Task: estimate the DFT-PBEsol result for a (11$\bar{2}$0)-oriented surface of Pb$_3$S$_2$Se$_3$Sn$_2$ in R$\bar{3}$m (t$_{film}$ = 6.4 Å).
Answer: computed direct gap E$_g$,dir 0.250 eV

Q: What does PET-OMat-S (machine-learned potential) give for Si3Sn2Ge in Cm?
A: The Voigt–Reuss–Hill shear modulus is 38.25 GPa, the isotropic Young's modulus in the Voigt–Reuss–Hill (VRH) scheme is 94.13 GPa, the maximum zone-centre vibrational frequency of the computational cell is 445.8 1/cm, the excess enthalpy over a mechanical mixture of Cm SiGe and Cm SiSn is 4.144 meV atom⁻¹, the Poisson's ratio ν$_H$ in the Hill approximation is 0.231 and the estimated Vickers hardness (empirical correlation) is 5.776 GPa.

Task: estimate the DFT-PBE result for a bismuth atom occupying a tellurium lattice site (site 2 of 5) in Mg$_6$SeTe$_5$ in P3m1 (5% Bi doping).
Answer: a 4.540 Å, lattice constant c 22.36 Å, avg. dopant–NN distance (4 neighbors) 2.886 Å and change in average atomic volume 0.397 %

Q: What does DFT-HSE06 give for dipotassium tetrachloroplatinate in P4/mmm?
A: The computed largest spacing between adjacent energy levels near the Fermi level is 3.401 eV and the computed E$_{LUMO}$ − E$_{HOMO}$ is 3.401 eV.

Q: What does DFT-r2SCAN give for a neutral palladium vacancy (10-fold site) in AlBBiPd$_6$ in P$\bar{6}$ (supercell size: 27 atoms)?
A: The electronic DOS in a window of about ±0.4 eV centered on the Fermi energy is 0.336 states/eV per atom.

Task: estimate the vdW-DF-cx result for La substituting for Sr in tetragonal SrHfO3 in I4/mcm (1 in 6) (remark: doubtful: it includes the strain energy of another functional's geometry).
Answer: substitution energy 1.2 eV

As measured, SnSe (alpha phase monolayer, staggered black-phosphorus type, Pnma) has a band gap of 2.12 eV (monolayer, film, 4.2 K, scanning tunneling spectroscopy).
Task: estimate the DFT-HSE06 result for an ultrathin sheet of orthorhombic tin selenide in Pnma (2 ML) (remark: doubtful: the step to a band edge, which was taken from another method's bands, may not hold here).
Answer: computed electronic band gap 1.3 eV

Task: estimate the PET-OMAD-S (machine-learned potential) result for ordered Sn$_{0.5}$Ge$_{0.5}$ in F$\bar{4}$3m.
Answer: polycrystalline longitudinal elastic wave velocity v$_l$ 3.852 km s⁻¹, polycrystalline shear wave velocity 2.123 km s⁻¹ and elastic-constant Debye temperature T$_D$ 230.6 K